Computed values

rigid-ion Morse (force field) gives Sr2ZrTiO6 (Amm2) (started as Amm2) (remark: doubtful) a lowest zone-centre optic mode frequency (negative when imaginary) of 93.20 cm^-1. DFT-HSE06 predicts that rutile GeO$_2$ (P4$_2$/mnm, #136) has a computed minimum direct band gap of 3.571 eV. Experiment gives it a band gap of 4.68 eV (rutile, 10 K, optical absorption). WC predicts that tetragonal OSZr has a lowest zone-centre optic mode frequency (negative when imaginary) of 167.9 cm^-1. DFT-PBE predicts that monoclinic Hf$_3$N$_8$Si$_3$ (Pm, #6) has a calculated density of 6.382 g/cm³, an average nearest-neighbor distance of 1.828 Å, a unit-cell edge length a of 8.171 Å, a lattice constant b of 3.170 Å, a c-axis length of 8.228 Å and a lattice parameter β (conventional cell) of 116.7 °. SevenNet-l3i5 (machine-learned potential) predicts that orthorhombic Ge$_5$Pb$_3$ (C222, #21) (remark: without LO-TO splitting) has a highest Γ-point phonon frequency of 160 cm^-1. rigid-ion Morse (force field) predicts that cubic SrTiO3 (Pm-3m) (at 5 GPa) has a volume of 11.7 A^3/atom. In experiments on SrTiO3 (Pm-3m) at ambient pressure, the volume is 11.91 Å³/atom (diffraction). DFT-PBE gives tetragonal BaIrMgO$_4$ (I4mm, #107) a computed E$_g$ of 0.00 eV. DFT-PBEsol predicts that cubic BiBr$_6$Cs$_2$Li (Fm-3m, #225) (remark: without LO-TO splitting) has a highest Γ-point phonon frequency of 205 cm^-1.